With r2SCAN+rVV10, harmonic, we obtain for Al2 Si1 Te1 (space group I$\bar{4}$2d, no. 122) a minimum optical phonon frequency at q = 0 (r2SCAN, imaginary given as negative) of 79 1/cm, a largest vibrational wavenumber at the Brillouin-zone centre (r2SCAN, LO shift omitted) of 474 1/cm, a lowest r2SCAN vibrational frequency among modes that double the unit cell (negative for an imaginary mode) of 61 1/cm, a r2SCAN most negative phonon frequency (0 if no imaginary modes) of 0 1/cm, an ω$_{max}$ (r2SCAN) of 490 1/cm and a first moment of the normalized r2SCAN phonon density of states of 234 1/cm.
With r2SCAN meta-GGA, we obtain for the (111) A15 Ta$_3$Sn surface a surface formation energy of 2.13 J m-2.
With r2SCAN meta-GGA, we obtain for Pd5 Sr1 (space group P6/mmm, no. 191) a ΔH$_f$ of -0.38 eV/atom.
With HSE06 hybrid DFT, we obtain for Al1 Cu2 Se3 (space group Cc, no. 9) a theoretical bandgap of 0.00 eV.
With r2SCAN meta-GGA, we obtain for a neutral N vacancy in Hf2ZrN4 (space group I-42d) a ΔM$_{tot}$ per vacancy of 0.00 Bohr magnetons.
Calculations on the (010) Bi1 S3 Sb3 Te3 surface (space group Cm, no. 8) with r2SCAN+rVV10 yield a surface formation energy of 0.48 J m-2.
With r2SCAN+rVV10, we obtain for Au2 Sr1 (space group Imma, no. 74) a ΔH$_f$ of -0.76 eV/atom.
With DFT (PBEsol), we obtain for ZrW2 (space group Fd-3m) a crystallographic density D$_x$ of 13.99 g/cc, an energy relative to the most stable decomposition products of -134 meV atom⁻¹ and a N(E$_F$) of 0.43 per eV per atom. Experimentally, ZrW2 (Fd-3m) has a density of 14.31 g/cm³ (Cu2Mg type).
Calculations on the (110) Bi3 In1 O36 Ta12 surface (space group Cm, no. 8) with r2SCAN meta-GGA yield a surface formation energy of 1.13 J m-2.
With HSE06 with spin-orbit coupling where it matters, over all directions, we obtain for Mg2 O8 Ti3 (space group P6$_3$mc, no. 186) a conduction-band effective mass of 2.71 m₀.
With r2SCAN+U+rVV10, we obtain for ScMoO2 (space group C2/c) a ΔH$_f$ of -2.60 eV/atom.
With r2SCAN meta-GGA, we obtain for Ho1 Pt6 Zr1 (space group P4/mmm, no. 123) a crystallographic density D$_x$ of 17.86 g/cc, an energy relative to the most stable decomposition products of -10 meV atom⁻¹ and a N(E$_F$) of 0.39 per eV per atom.
With HSE06 hybrid DFT, we obtain for Ga$_2$Te$_5$ (digallium pentatelluride) (space group I4/m, no. 87) a theoretical bandgap of 1.63 eV. When Ga2Te5 (I4/m) is measured, the smallest direct gap is 1.36 eV (film, optical absorption corrected for scattering).
With r2SCAN meta-GGA, we obtain for the (013) Cu1 V2 surface (space group Immm, no. 71) a work function Φ of 4.63 eV.
Calculations on Fe3 Pd5 (space group Cmmm, no. 65) with r2SCAN meta-GGA yield a maximum local moment m$_{max}$ of 3.44 Bohr magnetons, a μ$_{0M}$ of 1.20 T, an abs(P(E$_F$)) of 56 % and an energy of the lowest non-ferromagnetic order relative to the ferromagnetic state of 24 meV per magnetic atom.
With r2SCAN meta-GGA, we obtain for the (111) surface of Rh16Pt7Ge (space group Cm) a surface formation energy of 2.33 J m-2.
With r2SCAN meta-GGA, we obtain for Pt1 Si3 Sr1 (space group I4mm, no. 107) an atomic volume of 18.5 Å^3/atom.
With r2SCAN+U, we obtain for Ba1 Fe4 O8 Sr1 (space group P$\bar{3}$1m, no. 162) an elastic shear modulus of 35 GPa and a modulus of elasticity in tension of 93 GPa.
Calculations on the (11$\bar{2}$0) ZrNiAl-type GdPdAl surface with r2SCAN meta-GGA yield a surface formation energy of 1.31 J m-2.
Calculations on Ga1 La2 P1 (space group Cmcm, no. 63) with r2SCAN meta-GGA yield an elastic shear modulus of 34 GPa and a modulus of elasticity in tension of 86 GPa.
Calculations on O8 Ti1 Zr3 (space group I$\bar{4}$2m, no. 121) with DD-r2SCANH with spin-orbit coupling yield a minimum direct energy gap less the fundamental gap with the dielectric-dependent hybrid DD-r²SCANH of 0.10 eV.
With r2SCAN meta-GGA, we obtain for chalcopyrite-type zinc tin phosphide an electron–phonon contribution to dE_g/dT near 300 K (r2SCAN phonons, no thermal expansion) of -0.299 meV/K.
Calculations on O48 Ru15 Sn1 Y16 (space group P$\bar{1}$, no. 2) with r2SCAN meta-GGA (remark: the magnetic order is undecided) yield a maximum local moment m$_{max}$ of 0.60 Bohr magnetons, a μ$_{0M}$ of 0.18 T, an abs(P(E$_F$)) of 100 % and an energy of the lowest non-ferromagnetic order relative to the ferromagnetic state of 2 meV per magnetic atom.
With r2SCAN meta-GGA, we obtain for Os1 Si1 V6 (space group Pm$\bar{3}$, no. 200) a mean energy for a set of vacant lattice sites of 3.05 eV.
With r2SCAN+rVV10, we obtain for Cr1 Ge7 Sn24 Te32 (space group R3m, no. 160) a ΔH$_f$ of -0.21 eV/atom.
Calculations on the (001) surface of Ni2CrS4 (space group Imma) with r2SCAN meta-GGA yield an adsorption energy of intact CH$_4$ (r²SCAN) of -0.09 eV.
Calculations on Al2 Se1 Te2 (space group Cc, no. 9) with r2SCAN meta-GGA yield an elastic shear modulus of 18 GPa and a modulus of elasticity in tension of 45 GPa.
Calculations on Bi2 Er6 Mn1 (space group P$\bar{6}$2m, no. 189) with r2SCAN meta-GGA yield an elastic shear modulus of 35 GPa and a modulus of elasticity in tension of 87 GPa.
With r2SCAN meta-GGA, we obtain for the (101) Bi2 Ga1 In1 surface (space group I$\bar{4}$2d, no. 122) a surface formation energy of 0.44 J m-2.
With r2SCAN+U, we obtain for the (10-1) surface of MgVO3 (space group P-1) (on: anion) an adsorption energy of atomic hydrogen on a surface anion of -0.36 eV.
Calculations on the (10-1) surface of K3BiO4 (space group P-1) with r2SCAN meta-GGA yield a surface formation energy of 0.38 J m-2.
With r2SCAN+rVV10, we obtain for the (211) surface plane of P$_4$O$_6$ (phosphorus trioxide) (space group I$\bar{4}$3m, no. 217) a surface formation energy of 0.08 J m-2.